crystal, space group, case, functional, remark, average volume per atom [A^3/atom], lab value
C14 Laves phase Fe2Ti, P63/mmc, +3.6% uniaxial strain along [0001], PBE, doubtful, 12.9, unstrained Fe2Ti (P63/mmc): volume = 13.00 Å³/atom (diffraction)
ordered In1.5Ga0.5NAs, P-4m2, -1% biaxial strain in the (100) plane, MACE-MPA-0 (machine-learned potential), -, 20.4, -
HfZrS2Se2, P3m1, -, PBE+D3(BJ), -, 23.0, -
zirconium disulfide, P42/nmc, -, vdW-DF-cx, -, 20.3, -
AlLa2MnO6, P4/mmm, -, SevenNet-0 (machine-learned potential), -, 11.7, -
ordered Cd0.5Hg0.5Se0.5Te0.5, R3m, -, PBEsol, -, 31.3, -
AsB2N, P3m1, at 2 GPa, rev-vdW-DF2, -, 10.6, -
Ruddlesden–Popper KLaO4Ti, -, +1.6% biaxial strain in the (001) plane, SevenNet-0 (machine-learned potential), -, 14.8, "unstrained KLaO4Ti (P4/nmm): volume = 14.20 Å³/atom (298 K, diffraction)"
Ge3Ho2Ni, P6/mmm, -, PBE, -, 19.5, -
GeSb2Se4, I-4m2, -, PET-OMat-S (machine-learned potential), -, 26.8, -
ordered W0.5Mo0.5S2, R3m, +2.4% biaxial strain in the (0001) plane, GFN1-xTB (tight binding), -, 17.8, -
Pb3SnTe4, P4/mmm, +2.4% biaxial strain in the (001) plane, AM05, -, 35.2, -
B3N4Sc, Pmm2, -, PBE+D3(BJ), -, 10.0, -
cubic O3SrV, Pm-3m, spins ferromagnetic, PBE, -, 11.5, O3SrV (Pm-3m): volume = 11.35 Å³/atom (diffraction)
NbS4Te4W3, Pm, +2.4% biaxial strain in the (010) plane, r2SCAN+D3(BJ), -, 23.3, -
paraelectric antimony sulfoiodide, -, -, r2SCAN+rVV10, -, 30.1, volume = 29.73 Å³/atom (diffraction)